Simulation summary

[DFT-LDA] WC-type NbN in P-6m2: average volume per atom = 10.5 Å³/atom [observed: volume = 10.44 Å³/atom (diffraction)]